Computed values

| formula | space group | system | functional | ionization energy [eV] | experiment |
|---|---|---|---|---|---|
| TlGa2N3(310) | Cmc2_1 | - | r2SCAN | 5.64 | - |
| NaCoMnO4(010) | Pmmn | - | r2SCAN | 1.94 | - |
| CaMn2As2(10-11) | P-3m1 | - | r2SCAN | 3.56 | - |
| InAlO3(100) | C2/m | - | PBEsol | 6.71 | - |
| CaYZnSbTe2(0001) | R-3m | - | r2SCAN | 5.81 | - |
| alpha-PbO2-type SnO2 | Pbcn | (110) surface | r2SCAN | 7.47 | SnO2 (rutile, P42/mnm): ionisation energy = 8.5 eV |
| Ba2SrMgTa2O9(01-12) | P-3m1 | - | r2SCAN | 5.61 | - |
| LaTa3W3MoS14(0001) | P-6 | - | r2SCAN+rVV10 | 3.22 | - |
| chalcopyrite BeSiN2(110) | I-42d | - | r2SCAN | 6.37 | - |
| Li2BiSbO6(010) | Pnn2 | - | r2SCAN | 7.19 | - |
| Hf2TaO2N3(110) | Cmcm | - | r2SCAN | 5.78 | - |
| ordered In0.5Ga0.25Al0.25As(11-20) | R3m | - | r2SCAN+rVV10 | 5.25 | - |
| RbLaO(CO3) | P-6m2 | (11-20) surface | PBEsol | 4.22 | - |
| MgGa2SeS3(001) | Pnma | - | r2SCAN+rVV10 | 6.28 | - |
| LiCuO2(100) | C2/m | - | r2SCAN+U+rVV10 | 6.50 | - |
| Li2SiS3(100) | Cmc2_1 | - | r2SCAN+rVV10 | 6.09 | - |
| Ni2In2O7 | Fd-3m | (110) surface, no spin | r2SCAN | 6.58 | - |
| RbTlTi2O5 | P21/c | (001) surface | r2SCAN | 5.15 | - |
| PtTe8(001) | C2/m | - | r2SCAN+rVV10 | 4.37 | - |
| Li2PbTe2(01-11) | P-3m1 | - | r2SCAN | 4.81 | - |
| Ba2PtO3 | Immm | (001) surface | r2SCAN | 1.97 | - |
| SrCaTiO4(001) | P4/nmm | - | r2SCAN | 4.10 | - |
| CdZn2S3 | Cmc21 | (100) surface | r2SCAN | 6.52 | - |
| Ba2Sr2Zr3O8Se2(001) | I4/mmm | - | r2SCAN | 6.14 | - |